{"formula": "ordered Mg0.125Cd0.5Zn0.375O", "sg": "Pm, no. 6", "case": "-2.4% axial strain in the [001] direction", "xc": "r²SCAN", "a [Å]": 8.214, "unit cell dimension b [Å]": 3.424, "cell parameter along the c axis [Å]": 7.946, "ρ [g/cm3]": 5.952, "mean NN distance [Å]": 2.023, "minimum first-shell distance around Zn [Å]": 1.957}
{"formula": "ScNbSe4", "sg": "P-6m2, no. 187", "case": "-1.2% (0001) biaxial strain", "xc": "LDA", "electronic density of states near the Fermi level (within about 0.2 eV) [states/eV per atom]": 0.997}
{"formula": "LiSbZr2O6", "sg": "P4/mmm, no. 123", "xc": "AM05", "remark": "doubtful", "directionally averaged hole effective mass (harmonic mean) [m₀]": 1.664}
{"formula": "ScN", "sg": "Fm-3m, no. 225", "case": "lattice parameters set to InN values", "xc": "r²SCAN", "mean NN distance [Å]": 2.331, "mean bond length between the Sc site and its 6 nearest neighbours [Å]": 2.331}
{"formula": "LaScAl2O6", "sg": "R32, no. 155", "xc": "SevenNet-l3i5 (machine-learned potential)", "lowest zone-centre optic mode frequency (negative when imaginary) [cm^-1]": -198.0}
{"formula": "LiRuN", "sg": "P63mc", "case": "+2.4% biaxial strain in the (0001) plane", "xc": "SevenNet-0 (machine-learned potential)", "strain energy [meV/atom]": 4.973, "average in-plane stress (tensile positive) [GPa]": 3.204}
{"formula": "ordered PbZr0.5Ti0.5O3", "sg": "P4/mmm, no. 123", "xc": "PBE", "directionally averaged hole effective mass (harmonic mean) [m₀]": 0.447}
{"formula": "cubic double perovskite Sr2NiWO6", "xc": "r²SCAN", "volume [A^3/atom]": 12.3, "experiment": "Sr2NiWO6 (I4/m): volume = 12.22 Å³/atom (diffraction)"}
{"formula": "IrPt3Ge2Si2", "sg": "Pm", "case": "+1% biaxial strain in the (001) plane", "xc": "PET-MAD-S 1.6 (machine-learned potential)", "volume [A^3/atom]": 15.8}
{"formula": "ordered W0.5Mo0.5N", "sg": "Pmc2_1, no. 26", "case": "-1.5% (100) biaxial strain", "xc": "PBE", "theoretical VBM–CBM gap [eV]": 0.00}
{"formula": "WS2", "sg": "P63/mmc", "case": "+3% uniaxial strain along [1-100]", "xc": "HSE06", "theoretical minimum direct energy gap [eV]": 2.137, "experiment": "WS2 (P63/mmc): smallest direct gap = 1.97 eV (roughly, as the A exciton's energy, at an unstated temperature, by spectroscopic ellipsometry, on exfoliated multilayer flakes)"}
{"formula": "IrNi2Cu", "sg": "I4/mmm, no. 139", "xc": "PBE", "remark": "doubtful", "magnetization M [Bohr magnetons per atom]": 0.23}
{"formula": "ScMnCo", "sg": "Imma, no. 74", "xc": "BLYP", "remark": "not the ground state", "magnetization M [Bohr magnetons per atom]": 0.40}
{"formula": "Ta6AlSnC4", "sg": "P-6m2, no. 187", "xc": "PET-OMAD-S (machine-learned potential)", "shear modulus (VRH average) [GPa]": 91.69, "polycrystalline Young's modulus (Hill) [GPa]": 239.5, "single-crystal elastic constant C11 [GPa]": 316.9, "single-crystal elastic constant C12 [GPa]": 115.7, "single-crystal elastic constant C13 [GPa]": 170.4, "single-crystal elastic constant C33 [GPa]": 311.0}
{"formula": "ZnTe", "sg": "F-43m", "xc": "HSE06", "theoretical VBM–CBM gap [eV]": 1.97, "experiment": "band gap = 2.3 eV (300 K)"}
{"formula": "ordered PbS0.5Se0.5", "case": "nanosheet, biaxial in-plane strain ε = +0.5%", "xc": "PBEsol", "remark": "doubtful", "electron effective mass m* [m₀]": 0.14}